At the LDA+SOC level, trigonal Pt3SSe5 in P3m1 (+3% equibiaxial strain in (0001)) shows a density of states within about 0.2 eV of the Fermi level of 0.232 states/eV per atom.
According to MEAM (force field), orthorhombic Mn2Fe3Co3 intermetallic in Pmm2 has a lowest optical phonon at the zone centre (negative if imaginary) of 89.56 cm⁻¹.
At the DFT (LDA) level, ZrTiO4 in Pmmn shows a volume of 10.1 Å³ per atom.
Experiment gives C (Fd-3m) a volume of 5.67 Å³/atom (diffraction). At the PBE+D3 level, ST12 C shows a volume of 5.6 Å³ per atom.
At the DFT-PBEsol level, trigonal gallium aluminum nitride (GaAlN2) in P3m1 (-0.5% equibiaxial strain in (0001)) shows an electron effective mass of 0.23 electron masses.
In experiments on TiO2 (TiO2(B)), the band gap is 3.0 eV (n-type). At the DFT (LDA) level, baddeleyite TiO2 shows a theoretical band gap of 2.22 eV.
According to MACE-MPA-0 (machine-learned potential), Mg3GeZn2O6 in P1 has a formation energy of -2.04 eV per atom.
At the PET-OMat-S+D3(BJ) (machine-learned potential) level, trigonal Sn4S7Se in P3m1 shows a formation energy of -0.52 eV per atom.
At the DFT-r2SCAN level, orthorhombic barium hafnium titanium oxide (BaHfTi2O7) in Imma (at p = 16 GPa) shows a theoretical smallest direct gap of 3.121 eV.
In the lab, CsCl (Pm-3m) shows a static permittivity of 7.2 (infrared reflectivity oscillator fit). At the DFT (LDA) level, rocksalt CsCl shows a static dielectric constant of 5.4.
At the WC level, monoclinic indium gallium aluminum phosphide (In2GaAl2P5) in Cm (-2% equibiaxial strain in (010)) shows a volume of 22.0 Å³ per atom.
According to HSE06@PBE, monoclinic yttrium indium gallium nitride (YInGaN3) in C2/m (at p = 6 GPa) has a theoretical band gap of 1.76 eV.
At the GFN1-xTB (tight binding) level, monoclinic GeSi4C5 in Cm (at p = 8 GPa) shows a hole mass (harmonic mean over directions) of 0.706 m_e.
At the DFT (LDA) level, NaGaOTe in R3m (at 2 GPa) shows a density of states within about 0.2 eV of the Fermi level of 0.590 states/eV per atom.
According to PBE+U, orthorhombic Na2MnOF4 in Cmc21 has a volume of 14.2 Å³ per atom.
At the PW91 level, rhombohedral Ni4GeSi3 in R3 (+1% equibiaxial strain in (0001)) shows a theoretical band gap of 0.00 eV.